Computed values

| formula | symmetry | case | functional | remark | result | experiment |
|---|---|---|---|---|---|---|
| Au6GeBi2(0001) slab | P-3m1 | 17.4 Å thick film | DFT-LDA | - | D(E) averaged from about 0.2 eV below to about 0.2 eV above EF 0.365 states/eV per atom | - |
| PdZrWSe6 | - | neutral W-on-Se antisite (W_{Se}) (site 3 of 6) in a sheet, supercell size: 27 atoms | HSE | - | vacuum work function 5.4 eV | - |
| In8P6AsSb | Amm2 | neutral Sb-on-In antisite (next to 1 As, 2 P and 1 Sb), 32-atom cell, from the pure elements | MS0 | doubtful: it includes the strain energy of another functional's geometry | defect formation enthalpy ΔHf 2.1 eV | - |
| Mg5GaSn | P4/mmm | Ga-site In (In_{Ga}), 1 in every 8 substituted | r²SCAN | doubtful | D(E) averaged from about 0.4 eV below to about 0.4 eV above EF 0.251 states/eV per atom | - |
| Fe8Al2Si | C2/m | (100) surface, 10.0 Å film | HISS | - | calculated band gap 0.0 eV | - |
| CuInS2(11-20) slab | R3m | 5.8 Å thick film | GW (G0W0@r2SCAN) | - | calculated min. direct gap 1.354 eV | bulk CuInS2 (chalcopyrite, I-42d): band gap 1.55 eV (single crystal, optical absorption) |
| InGaN2 | Amm2 | neutral In-on-Ga antisite (site 1 of 2), 32-atom cell | HSE | - | calculated largest energy gap near the Fermi level 1.372 eV; calculated occupied-unoccupied gap 1.372 eV | In0.5Ga0.5N (alloy, wurtzite, P63mc): band gap 1.75 eV (film, 295 K, optical absorption) |
| Ca3C3Cl2 | Cmcm | Sr substituting for Ca (8-fold site), 1 in 12 | evGW@r2SCAN | - | calculated largest energy gap near the Fermi level 3.065 eV; calculated occupied-unoccupied gap 3.065 eV | - |
| AuGa | Pnma | Pb substituting for Ga, 1 in 16 | HSE03 | doubtful: it relaxed to a cell whose proportions differ from the given one's by over 8% | D(E) averaged from about 0.4 eV below to about 0.4 eV above EF 0.236 states/eV per atom | - |
| Zr2Ta3Ge4(010) slab | P2_1/c | 6.9 Å thick film | PET-OMAD-S (machine-learned potential) | - | E_surf 2.2 J/m² | - |
| Mn3Cr5Fe3Si5 | R3m | - | OFR2 | doubtful: the run may have ended in a false, metastable or unconverged electronic or spin state | D(E) averaged from about 0.4 eV below to about 0.4 eV above EF 0.872 states/eV per atom; DOS spin polarization near EF -19.72 %; maximum local spin moment 1.752 μ_B | - |
| BaCuSi2P3 | P2_1/m | Ba-site La (La_{Ba}), 1 in every 6 substituted | r²SCAN | - | substitutional energy 0.9 eV | - |
| V4Cr(10-11) slab | R-3m | 13.8 Å thick film | r2SCAN+rVV10 | - | D(E) averaged from about 0.2 eV below to about 0.2 eV above EF 1.188 states/eV per atom | - |
| Sc5GeTe5 | C2/m | - | GGA-PBEsol | without LO-TO splitting | highest Γ-point phonon frequency 237 cm^-1 | - |
| Sr3In4Ge2(110) slab | C2/m | 8.6 Å thick film | GGA-PBEsol | - | D(E) averaged from about 0.2 eV below to about 0.2 eV above EF 0.424 states/eV per atom | - |
| MgPdF4(010) slab | Cmmm | 13.3 Å thick film | SevenNet-l3i5 (machine-learned potential) | - | E_surf 0.2 J/m² | - |
| TlCdBr3 | Pnma | (001) surface, 22.8 Å film | WC | - | CBM depth below vacuum 3.4 eV | - |
| Sc10HfZrAg8 | I4/mmm | - | r²SCAN | - | cell volume per atom 21 Å3/atom | - |
| Pb3SeTe2(001) slab | P4/nmm | 18.8 Å thick film | GGA-PBEsol | doubtful | E_surf 0.2 J/m² | - |
| scheelite LuVO4 | - | vanadium-site Pb (Pb_{V}), 1 in every 4 substituted | r²SCAN | - | unit cell dimension a 5.083 angstrom; cell parameter along the c axis 10.98 angstrom; average nearest-neighbor distance at the 4-coordinate dopant site 2.046 angstrom; relative change in volume per atom 4.538 % | - |
| NbRhNi(100) slab | Amm2 | 13.5 Å thick film | r²SCAN | - | vacuum work function 4.5 eV | - |
| BaAl2S4(100) slab | I422 | 15.3 Å thick film | GGA-PBEsol | - | calculated min. direct gap 3.526 eV | bulk BaAl2S4 (cubic, Pa-3): band gap 4.1 eV |
| Hf4NbC2N3(010) slab | Cm | 6.8 Å thick film | r²SCAN | - | mean nearest-neighbour distance 2.193 angstrom; vertical distance between the film's topmost and bottommost nuclei 4.760 angstrom; closest atom–atom distance 2.055 angstrom | - |
| tetragonal Ba2CaReO6(100) slab | - | 5.9 Å thick film | PET-OMAD-S (machine-learned potential) | - | E_surf 0.9 J/m² | - |